Simulation summary

monoclinic Ge₂O₇Y₂ in P2₁/m, (101) surface
functional: r2SCAN+rVV10
ionization potential: 7.09 eV

tetragonal Cu₄Ge₆Zr₃ in I4/mmm
functional: revTPSS
magnetic moment: 0.00 μB/atom

trigonal Al₂GdSi₂ in P3̄m1, (101̄2) surface
functional: r2SCAN
work function: 4.25 eV

tetragonal Ge₄IrLi in I4/mcm
functional: r2SCAN+rVV10
formation energy: -0.26 eV/atom

AsGa, (110) surface
functional: r2SCAN
remark: on (110), C next to Ga, H to As
barrier to splitting adsorbed CH4 in r2SCAN: 1.82 eV
barrier to splitting gaseous CH4 in r2SCAN: 1.736 eV
energy of CH4's fragments side by side in r2SCAN: 0.33 eV
transition-state energy for splitting CH4 in r2SCAN: 1.74 eV

monoclinic Hf₅N₂Zr₂ in C2/m
functional: PBEsol
density: 11.52 g/cm³
energy above competing phases: 81 meV/atom
states at Fermi level: 0.88 per eV per atom

rhombohedral F₄₈Hf₈MnZn₇ in R3̄
functional: PBE0
density: 4.52 g/cm³
energy above competing phases: 1 meV/atom

rhombohedral Au₃₁NaS₁₆ in R3̄m
functional: B3LYP
calculated band gap: 3.24 eV

monoclinic Ca₂O₄V in P2₁/c
functional: r2SCAN+U
formation energy: -3.00 eV/atom

Zr3Si2 in P4/mbm
functional: r2SCAN
mean energy of a set of vacancies: 2.53 eV

cubic Co₁₆Ge₇Hf₆ in Fm3̄m, (311) surface
functional: r2SCAN+rVV10
surface energy: 2.64 J/m2

monoclinic O₈TlV₃ in P2₁/m
functional: r2SCAN
formation energy: -2.35 eV/atom

monoclinic Se₂Y₅ in C2/c
functional: r2SCAN
density: 5.10 g/cm³
energy above competing phases: 119 meV/atom
cohesive energy: 4.70 eV/atom
states at Fermi level: 0.84 per eV per atom

auricupride (AuCu₃)
functional: r2SCAN
formation energy: -0.04 eV/atom
experimental value: formation enthalpy -29 kJ/mol (320 K)

monoclinic Br₂Te₂Th in C2/m, (001) surface
functional: r2SCAN+rVV10
semilocal electron affinity: 5.06 eV
semilocal ionisation energy: 5.27 eV

orthorhombic Al₂B₂Mn₃ in Cmmm, (061) surface
functional: r2SCAN
adsorption energy of H by r2SCAN: -0.47 eV
adsorption energy of S by r2SCAN: -2.03 eV
adsorption energy of H less that of S by r2SCAN: 1.56 eV

orthorhombic CGaV₃ in Cmcm, dilute Fe solute
functional: r2SCAN
heat of solution of Fe: 0.75 eV
heat of solution of Fe at saturation: 0.86 eV
change of volume by one atom of Fe: -1.1 Å³

tetragonal BrClF₂Pb₂ in P4/nmm, (001) surface
functional: r2SCAN+rVV10
semilocal ionisation energy: 7.38 eV
semilocal electron affinity: 4.20 eV

rhombohedral AsSbSe₂Te in R3m, (112̄0) surface
functional: r2SCAN+rVV10
surface energy: 0.48 J/m2

tetragonal MnRu₃Ti₄ in P4/mmm, (111) surface
functional: r2SCAN
work function: 4.19 eV

orthorhombic PtSbSi in Pbca, (001) surface
functional: HSE06, as a correction to r2SCAN+rVV10
ionisation energy by HSE06 at the most stable face: 5.13 eV
electron affinity by HSE06: 4.74 eV

monoclinic AgB₁₆Co₁₅ in Cm
functional: r2SCAN
shear modulus: 143 GPa
Young's modulus: 371 GPa

orthorhombic AsNiTa in Pnma, (210) surface
functional: the study of adsorption in HSE06+D4 (starting from r2SCAN's structures)
adsorption energy of H by HSE06+D4: -0.91 eV

triclinic Bi₃Ge₆O₁₈Pt in P1
functional: r2SCAN
remark: the magnetic order is undecided
magnetic moment: 0.04 μB/atom